With the learned potential PET-MAD, at its own relaxed structure and not DFT's, we obtain for Ba4C3O2 (space group P-1) a volume V after geometry optimisation with a machine-learned force field of 21.62 Å^3/atom, a formation energy ΔE_f with structures relaxed and evaluated by a machine-learned interatomic potential of -1.274 eV atom⁻¹ and a ΔE_MLIP vs. competing phases (all phases MLIP-relaxed) of 61 meV atom⁻¹.
Calculations on Li11TiP5 (space group Cm) with DFT-r2SCAN yield a formation enthalpy of -0.83 eV atom⁻¹.
Calculations on LaMn3AlN4 (space group I41/a) with DFT-HSE06 yield a net magnetization of 0.00 μB per atom.
With DFT-r2SCAN, we obtain for ZrNbO4 (space group P-421m) a net magnetization of 0.00 μB per atom.
Calculations on HgBrF2 (space group P21/c) with DFT-r2SCAN yield a net magnetization of 0.00 μB per atom.
With r2SCAN+rVV10, we obtain for AgAsSe3 (space group Pna21) a calculated direct band gap of 1.53 eV.
With r2SCAN+rVV10, we obtain for Sc3InSe6 (space group Pna21) an atomic volume of 25.2 Å^3/atom.
Calculations on RuIrTaSe6 (space group Pmn21) with DFT-r2SCAN yield a calculated direct band gap of 0.42 eV.
With DFT-r2SCAN, we obtain for the (0 2 1) surface plane of Co2TiSi (space group Pnma) a WF of 4.41 eV.
Calculations on NaAgSiF6 (space group P21212) with DFT-r2SCAN yield an atomic volume of 13.6 Å^3/atom.
With DFT-r2SCAN, we obtain for ZrTaN3 (space group R-3) a formation enthalpy of -1.47 eV atom⁻¹.
Calculations on the (1 1 0) surface plane of Hf2MnCo (space group P4/mmm) with DFT-r2SCAN yield a surface energy σ of 2.02 J/m².
Calculations on CoSbO2(PO4) (space group P1) with r2SCAN+U+rVV10 yield a maximum local magnetic moment of 2.56 μ_B, a saturation magnetization of 0.00 T and an energy change from FM to the most stable non-FM ordering of -0.8 meV per magnetic atom.
With DFT-r2SCAN, we obtain for Ca2WAl (space group P2/m) a maximum local magnetic moment of 0.08 μ_B, a saturation magnetization of 0.00 T, an absolute DOS spin polarization at E_F of 3 % and an energy change from FM to the most stable non-FM ordering of 37 meV per magnetic atom.
Calculations on Sc2V6Ru16ZnGe3Sb4 (space group R-3m) with DFT-r2SCAN yield a maximum local magnetic moment of 1.06 μ_B, a saturation magnetization of 0.00 T and an energy change from FM to the most stable non-FM ordering of -2 meV per magnetic atom.
With DFT-r2SCAN, we obtain for YPdF7 (space group P21) a net magnetization of 0.00 μB per atom.
Calculations on LaRhO3 (space group Pnma) with DFT-r2SCAN yield a formation enthalpy of -2.40 eV atom⁻¹.
Calculations on HfOs (space group Pm-3m) with SCAN yield an atomic volume of 16.7 Å^3/atom. Experimentally, it has a volume of 16.99 Å³/atom (diffraction).
Calculations on Ge2SeS (space group P21/m) with DFT-HSE06 yield a calculated E_gap of 1.54 eV. Measurements on Ge2SeS (alloy, Pnma) find a band gap of 1.38 eV (polarised absorption and photoreflectance).
With DFT-r2SCAN, we obtain for LiLa2In3 (space group Fmmm) a net magnetization of 0.10 μB per atom.
With r2SCAN+U, we obtain for NiRuO3(OH) (space group Pm) a maximum local magnetic moment of 1.57 μ_B, a saturation magnetization of 0.18 T, an absolute DOS spin polarization at E_F of 3 % and an energy change from FM to the most stable non-FM ordering of -150 meV per magnetic atom.
With r2SCAN+rVV10, we obtain for YB3O6 (space group P-1) a net magnetization of 0.00 μB per atom.
With DFT-r2SCAN, we obtain for BaFeSn (space group P-1) a formation enthalpy of -0.49 eV atom⁻¹.
Calculations on Sc2Fe2CoRu (space group C2/m) (double counting: fixed, bands: r2scan, kelvin: 600) with r2SCAN+DMFT at 600 K with a fixed double counting yield a DMFT magnetic-ion character of the band-edge states (lesser of the two edge values, 0 if there is no gap or a broad band defines it) of 0.00 %.
Calculations on CaAlC2 (space group P21/m) with r2SCAN+rVV10 yield a calculated density of 2.84 g/cm3.
Calculations on Ta3Ge (space group Pnma) (non-spin-polarized) with DFT-r2SCAN yield a formation enthalpy of -0.33 eV atom⁻¹.
With DFT-r2SCAN, we obtain for BaAg4O3 (space group R-3m) (remark: the magnetic order is undecided) a maximum local magnetic moment of 0.09 μ_B, a saturation magnetization of 0.01 T, an absolute DOS spin polarization at E_F of 17 % and an energy change from FM to the most stable non-FM ordering of 0.0 meV per magnetic atom.
Calculations on Al2C (space group P-3m1) with DFT-r2SCAN yield an atomic volume of 13.7 Å^3/atom.
With DFT-r2SCAN, we obtain for Nb9PdAs7 (space group P-6) a compression modulus of 181 GPa.
Calculations on Sr2RuIO6 (space group P-1) with DFT-r2SCAN yield a formation enthalpy of -1.83 eV atom⁻¹.
With DFT-r2SCAN, we obtain for VMo2Cr (space group P4/nmm) an atomic volume of 14.5 Å^3/atom.
With DFT-HSE06, we obtain for Hf2Sn4Ta2O13 (space group P1) a calculated direct band gap of 2.62 eV.